Computed values

Q: What does PBEsol+SOC give for PbSb2O6-type nickel(II) antimonate?
A: The net spin moment is 0.22 μB/atom.

Task: estimate the DFT (LDA) result for Mn4C2PSe (P-6m2).
Answer: net spin moment 1.12 μB/atom

Task: estimate the DFT (PBEsol) result for Ga1 Ni9 Sc2 (P4/mmm, No. 123) ((001) plane strained biaxially by -1.2%).
Answer: net spin moment 0.12 μB/atom

Q: What does OFR2 give for gamma′-trinickel aluminide (+2% equibiaxial strain in (001), other strain components zero)?
A: The net spin moment is 0.20 μB/atom.
When unstrained Ni3Al (Pm-3m) is measured, the saturation moment per atom is 0.0563 μB (magnetization measurement).

Task: estimate the DFT (r2SCAN) result for Fe3 La1 O9 Sr2 (P-3m1, No. 164) ((0001) plane strained biaxially by +0.5%).
Answer: net spin moment 0.81 μB/atom

Task: estimate the hybrid DFT (HSE06) result for MnAu3Mg (P21/m).
Answer: net spin moment 0.91 μB/atom

Q: What does DFT (LDA) give for Fe3 Mn1 Te4 (P-42m, No. 111)?
A: The net spin moment is 0.01 μB/atom.

Task: estimate the rVV10 result for ordered VPtS$_3$Te$_{0.5}$Se$_{0.5}$ (P1, No. 1) (AFM, alternating (001) planes).
Answer: net spin moment 0.01 μB/atom

Task: estimate the DFT (r2SCAN) result for FeMn3Ni3 (P1).
Answer: net spin moment 0.00 μB/atom

Q: What does hybrid DFT (HSE06) give for Ag1 Co2 Ni1 (P2$_1$/m, No. 11) (remark: doubtful: the cell isn't fully relaxed)?
A: The net spin moment is 1.25 μB/atom.

Q: What does DFT (PBEsol) give for Mn1 Rh5 (P4/mmm, No. 123)?
A: The net spin moment is 0.00 μB/atom.

Task: estimate the TM result for Cr1 Mn3 W2 (R-3m, No. 166).
Answer: net spin moment 0.21 μB/atom

Task: estimate the DFT (PBEsol) result for Al1 Gd1 H6 (R-3m, No. 166) (fixed PrAlH$_6$ cell).
Answer: net spin moment 0.88 μB/atom

Q: What does B1WC give for CuAlF6 (P-3) (remark: doubtful)?
A: The net spin moment is 0.08 μB/atom.

Task: estimate the hybrid DFT (HSE06) result for Fe2WCSn (P4/mmm) (+2% biaxial strain in the (001) plane, other dimensions held).
Answer: net spin moment 0.84 μB/atom

Q: What does mBEEF give for UBiTe (P4/nmm) (+3% biaxial strain in the (001) plane)?
A: The net spin moment is 0.94 μB/atom.
Measurements on unstrained UBiTe (P4/nmm) find a saturation moment per atom of 0.7333 μB (single crystal, along c, 2 K, VSM magnetisation against field).

Task: estimate the DFT (LDA) result for Cr1 H6 Na3 (C2/m, No. 12) ((001) plane strained biaxially by -1%).
Answer: net spin moment 0.30 μB/atom

Task: estimate the DFT (r2SCAN) result for C$_{14}$H$_{20}$MnN$_2$S$_{10}$ (P-1, No. 2).
Answer: net spin moment 0.11 μB/atom

Q: What does DFT (PBEsol) give for Co1 Cu3 Ni4 O8 (R-3m, No. 166) (remark: doubtful)?
A: The net spin moment is 0.06 μB/atom.

Q: What does DFT (PBEsol) give for Ba1 Ni4 O8 (R-3m, No. 166)?
A: The net spin moment is 0.15 μB/atom.

Task: estimate the rSCAN result for Co2 Ga3 Mn1 (P4/mmm, No. 123).
Answer: net spin moment 0.41 μB/atom

Q: What does OFR2 give for Fe2 Nb1 O9 Sr3 (P-3m1, No. 164)?
A: The net spin moment is 0.47 μB/atom.

Q: What does DFT (PBEsol) give for Cu1 P2 U1 (I4/mmm, No. 139) ((001) plane strained biaxially by +3%)?
A: The net spin moment is 0.36 μB/atom.
As measured, Cu1 P2 U1 (I4/mmm) has a net moment of 0.245 μB/atom (by magnetic measurements, on a single crystal).

Q: What does DFT (LDA) give for Cd1 Cu1 Mn2 (F-43m, No. 216) (fixed Mn$_2$CuIn cell)?
A: The net spin moment is 0.06 μB/atom.

Q: What does DFT (r2SCAN) give for Fe3 Ni5 (P4/mmm, No. 123) (fixed Pt$_3$Ni$_5$ cell)?
A: The net spin moment is 1.61 μB/atom.

Task: estimate the TM result for ordered HfIrCoGa$_{0.5}$Al$_{0.5}$ (P-4m2, No. 115).
Answer: net spin moment 0.25 μB/atom

Task: estimate the hybrid DFT (HSE06) result for Co1 Pd3 (R-3m, No. 166).
Answer: net spin moment 0.74 μB/atom
In experiments on Co1 Pd3 (alloy, Fm-3m), the saturation moment per atom is 0.85 μB (magnetic induction).

Task: estimate the DFT (r2SCAN) result for Ag1 In1 Ni3 (P-1, No. 2).
Answer: net spin moment 0.20 μB/atom

Task: estimate the DFT (PBEsol) result for Ce1 Li3 Sb2 (P-3m1, No. 164).
Answer: net spin moment 0.16 μB/atom

Q: What does PBEsol+U give for Al1 F6 Ni1 Tl1 (P312, No. 149) ((0001) plane strained biaxially by +2.4%)?
A: The net spin moment is 0.22 μB/atom.

Task: estimate the DFT (r2SCAN) result for Cr1 S2 Sn1 (R-3m, No. 166) (two-up, one-down spin sequence).
Answer: net spin moment 0.24 μB/atom

Q: What does DFT (LDA) give for NiCoGe (I4mm)?
A: The net spin moment is 0.00 μB/atom.